Computed values

Q: What does N12 give for Pb3Sn2S3Se2 (space group R3m) (at 2 GPa) (remark: without LO-TO splitting)?
A: The highest-frequency Γ mode without LO–TO splitting is 227 cm^-1.

Q: What does DFT-PBEsol give for MoZn3O6 (space group R3) (remark: without LO-TO splitting)?
A: The highest-frequency Γ mode without LO–TO splitting is 784 cm^-1.

Task: estimate the DFT (r2SCAN) result for ZrNbRe2 (space group P4/mmm) (remark: without LO-TO splitting).
Answer: highest-frequency Γ mode without LO–TO splitting 283 cm^-1

Q: What does PET-OMAD-S (machine-learned potential) give for CaZr2Ir2 (space group I4/mmm) (+1.5% biaxial strain in the (001) plane) (remark: without LO-TO splitting)?
A: The highest-frequency Γ mode without LO–TO splitting is 237 cm^-1.

Task: estimate the PET-OMAD-S+D3(BJ) (machine-learned potential) result for PSeCl (space group R3m) (remark: without LO-TO splitting).
Answer: highest-frequency Γ mode without LO–TO splitting 398 cm^-1

Q: What does DFT (r2SCAN) give for AuIn3As4 (space group I-42m) (remark: without LO-TO splitting)?
A: The highest-frequency Γ mode without LO–TO splitting is 212 cm^-1.

Task: estimate the DFT (r2SCAN) result for magnesium orthogermanate (space group Imma) (at a pressure of 12 GPa) (remark: without LO-TO splitting).
Answer: highest-frequency Γ mode without LO–TO splitting 856 cm^-1
As measured, Mg2GeO4 (Fd-3m) at ambient pressure has a highest zone-centre phonon of 777 cm⁻¹ (powder, Raman).

Task: estimate the hybrid DFT (HSE06) result for SnHf3O8 (space group C2/m) (remark: without LO-TO splitting).
Answer: highest-frequency Γ mode without LO–TO splitting 793 cm^-1

Q: What does GFN1-xTB (tight binding) give for Al2Ga2SbAs3 (space group Pmm2) (remark: without LO-TO splitting)?
A: The highest-frequency Γ mode without LO–TO splitting is 358 cm^-1.

Task: estimate the GAM result for Ga6N5As (space group P31m) (remark: without LO-TO splitting).
Answer: highest-frequency Γ mode without LO–TO splitting 584 cm^-1

Task: estimate the DFT-PBEsol result for AlZn2AuTe4 (space group I-42m) (remark: without LO-TO splitting).
Answer: highest-frequency Γ mode without LO–TO splitting 309 cm^-1

Task: estimate the DFT-PBEsol result for Ag5CdSr (space group I-4m2) (remark: without LO-TO splitting).
Answer: highest-frequency Γ mode without LO–TO splitting 194 cm^-1

Q: What does optB88-vdW give for WC-type niobium nitride (shear strain of +2.4% between the [11-20] and [0001] directions) (remark: without LO-TO splitting)?
A: The highest-frequency Γ mode without LO–TO splitting is 535 cm^-1.

Q: What does r2SCAN+D3(BJ) give for GaBiSeO6 (space group P312) (remark: without LO-TO splitting)?
A: The highest-frequency Γ mode without LO–TO splitting is 703 cm^-1.

Task: estimate the DFT (r2SCAN) result for HgCd2MgSSe3 (space group Pm) (remark: without LO-TO splitting).
Answer: highest-frequency Γ mode without LO–TO splitting 314 cm^-1

Q: What does DFT (r2SCAN) give for YNaAs2O7 (space group C2) (+2% axial strain in the [100] direction) (remark: without LO-TO splitting)?
A: The highest-frequency Γ mode without LO–TO splitting is 915 cm^-1.

Q: What does hybrid DFT (HSE06) give for NbVPd2 (space group P4/mmm) (remark: without LO-TO splitting)?
A: The highest-frequency Γ mode without LO–TO splitting is 237 cm^-1.

Task: estimate the DFT (r2SCAN) result for Pb3Mg2 (space group R-3m) (shear strain of +2.4% between the [0001] and [11-20] directions) (remark: without LO-TO splitting).
Answer: highest-frequency Γ mode without LO–TO splitting 205 cm^-1

Task: estimate the DFT (r2SCAN) result for CdCu2Sr2O2Se2 (space group I4/mmm) (same cell size and shape as Sr2Cu2ZnO2Se2) (remark: without LO-TO splitting).
Answer: highest-frequency Γ mode without LO–TO splitting 798 cm^-1

Q: What does DFT (r2SCAN) give for TaNaK2O8 (space group I-42m) (remark: without LO-TO splitting)?
A: The highest-frequency Γ mode without LO–TO splitting is 891 cm^-1.

Task: estimate the PET-OMAD-S+D3(BJ) (machine-learned potential) result for TiSi2C3 (space group P3m1) (remark: without LO-TO splitting).
Answer: highest-frequency Γ mode without LO–TO splitting 838 cm^-1

Task: estimate the MACE-MPA-0 (machine-learned potential) result for TlHg2CuTe4 (space group Cm) (remark: without LO-TO splitting).
Answer: highest-frequency Γ mode without LO–TO splitting 141 cm^-1

Task: estimate the DFT-PBEsol result for Mo3TaTi2 (space group Cmmm) (+2% axial strain in the [100] direction) (remark: without LO-TO splitting).
Answer: highest-frequency Γ mode without LO–TO splitting 260 cm^-1

Task: estimate the hybrid DFT (HSE06) result for InRh3Mg2 (space group Cmmm) (remark: without LO-TO splitting).
Answer: highest-frequency Γ mode without LO–TO splitting 309 cm^-1